Simulation summary

We ran HSE06 on Hg3Tl2Te4 [C2/c, No. 15] and found that its theoretical band gap is 1.31 eV. As measured, it has an optical gap of 0.9 eV (at an unstated temperature). We ran r2SCAN+U on V2NaF5 [I4mm, No. 107] and found that its theoretical band gap is 0.60 eV. When Ag2TcI6 [R-3] is calculated with HSE06+D3, the theoretical band gap is 1.45 eV. We ran HSE06 on Sc3SeI7 [P3m1] and found that its theoretical band gap is 2.65 eV. When cinnabar-type mercury(II) telluride is calculated with HSE06, the theoretical band gap is 1.05 eV. In the lab, HgTe (phase not stated) shows a band gap of 0.0 eV (zero-gap material). We ran HSEsol on Fr2NaSbCl6 [P63mc] and found that its theoretical band gap is 4.03 eV. When AuLaO3 [Ama2, No. 40] is calculated with HSE06, the theoretical band gap is 3.49 eV. When Mo2CoN3 [P-31m, No. 162] is calculated with r²SCAN, the theoretical band gap is 0.00 eV.